Ga2GeSe (I-42d), at 4 GPa
functional: DFT (r2SCAN)
cell volume per atom: 22.4 Å^3/atom

In2Al2P3As (Pmm2)
functional: vdW-DF-C09
remark: doubtful: it includes the strain energy of another functional's geometry
E_form: -0.35 eV atom⁻¹

Mg3CuS3Se (Cm)
functional: hybrid DFT (HSE06)
E_form: -1.09 eV atom⁻¹

GaFe2Y2 (Immm)
functional: DFT (r2SCAN)
remark: without LO-TO splitting
ω_max(Γ): 231 cm^-1

Ga2In2S3Se (Cm), +3% biaxial strain in the (100) plane, other dimensions held
functional: HSE06+D3(BJ)
calculated E_gap: 1.29 eV

Cs3Fr3H2Br4 (C2/m)
functional: DFT (r2SCAN)
cell volume per atom: 44.9 Å^3/atom

strontium orthoplumbate (P21/m)
functional: AM05
calculated E_gap: 1.47 eV
measured: Sr2PbO4 (orthorhombic Pbam): band gap = 1.75 eV (powder, 300 K, UV-Vis diffuse reflectance)

AlIn3P3As (Amm2), -1.2% biaxial strain in the (010) plane
functional: hybrid DFT (HSE06)
calculated lowest direct band-gap energy E_dir: 1.636 eV

Zn4Pd3NiAs4 (P-43m)
functional: hybrid DFT (HSE06)
remark: doubtful
ΔE_mix vs. F-43m NiZnAs and F-43m PdZnAs: -7.588 meV atom⁻¹

MgPt2In (P4/mmm)
functional: PET-MAD-S 1.6 (machine-learned potential)
cell volume per atom: 16.7 Å^3/atom

Ge4SSeTe2 (R3m), -0.5% biaxial strain in the (0001) plane
functional: DFT (r2SCAN)
strain along the (0001) plane normal: 0.763 %

YMg3 (Pm-3m)
functional: DFT (LDA)
DOS near E_F (about ±0.2 eV): 0.906 states/eV per atom
Fermi-surface average of v_F: 4.268 10⁵ m/s
intraband plasma frequency ω_p (isotropic average): 4.772 eV
bulk resistivity × MFP, directional mean: 10.88 10⁻¹⁶ Ω m²